Formula  Symmetry  Case  Method  Remark  Result  experiment
9R-barium manganite  -  -  HSE06  -  heat of formation -2.3 eV per atom  -
MgPd2Sn2(001) surface  Pmmn  -  r²SCAN  -  r²SCAN adsorption energy E_ads of molecularly adsorbed CO2 -1.01 eV  -
Sc3GaO6  R-3  -  DD-RSH-CAM with spin-orbit coupling  -  calculated excess of the smallest direct bandgap over the fundamental bandgap at the DD-RSH-CAM level 0.09 eV  -
Ag2ZrF7  Cmcm  -  r2SCAN+rVV10  -  density ρ 4.93 g/cc; energy relative to competing phases 131 meV atom⁻¹; cohesion energy 4.42 eV per atom  -
cesium aluminate  Fd-3m  -  r2SCAN+rVV10  -  cell volume per atom 17 Å3/atom  volume 16.60 Å³/atom (diffraction)
MgSc2Zr4O12  P-1  V(O)^0 defect  r²SCAN  -  ΔM_tot per vacancy 0.00 Bohr magnetons  -
InNb6Te8(10-10) surface  P-6  -  r²SCAN  -  adsorption energy E_ads of H at the r2SCAN level -1.10 eV; OOH adsorption energy (r2SCAN) 1.233 eV  -
ZnBeS2  R3m  -  r²SCAN  -  net magnetization 0.0 μB per atom  -
BaTm2O4  Cmcm  Na(Ba) defect  the study of a defect in HSE06 (with r2SCAN's lattice and size correction)  4f levels left out  HSE06 donor charge transition level below the conduction band minimum 3.47 eV; defect acceptor ionization energy EA − EV calculated with HSE06 0.97 eV; HSE06 ionization energy of the deepest defect level, measured from the nearer band edge 0.97 eV  -
SrAl2Ge2O8  C2/c  -  r²SCAN  -  cell volume per atom 14 Å3/atom  -
ZrMoN  P4/nmm  dilute V solute  GGA-PBEsol  -  E_sol(V) -0.48 eV; solution energy of V referenced to its chemical potential at saturation 0.40 eV; change in supercell volume due to one V atom -6.1 Å3  -
ScFeGe  P-62m  -  r²SCAN  -  lowest antisite pair formation energy 1.87 eV  -